Task: estimate the DFT (PBEsol) result for PbMgCs₂S₄ [I4̄2m].
Answer: effective mass of electrons 0.48 m_0

Q: What does r2SCAN meta-GGA give for Ti2WNi [P4/mmm]?
A: The ΔEf is -0.19 eV/atom.

Q: What does DFT-LDA give for MgHf4InC2 [P-6m2]?
A: The average DOS within approximately ±0.2 eV of the Fermi level is 0.511 states/eV per atom.

Q: What does r2SCAN+D3(BJ)-ATM give for Al₃Ga₂InAs₆ [P3m1] (on the lattice of InGa2Al3P6) (remark: doubtful)?
A: The mean clamped-ion dielectric constant is 9.052 and the long-wavelength index of refraction (isotropic average) is 3.009.

Q: What does r2SCAN meta-GGA give for AlWTaTi [Imm2]?
A: The cell volume per atom is 16.4 Å³/atom.

Task: estimate the SG4 result for Ga₂H₂IBr₃ [P3m1].
Answer: average DOS within approximately ±0.2 eV of the Fermi level 0.395 states/eV per atom

Task: estimate the r2SCAN+D3(BJ) result for Na₂RbSbO₄ [I4̄2m] (+3% biaxial strain in the (001) plane, other dimensions held).
Answer: static dielectric constant 6.7

In experiments on Mn2BaSb2 (tetragonal ThCr2Si2-type, I4/mmm), the band gap is 0.41 eV (four-probe electrical resistivity).
Task: estimate the HSE06 hybrid DFT result for Mn₂BaSb₂ [Fmmm].
Answer: computed Eg 0.00 eV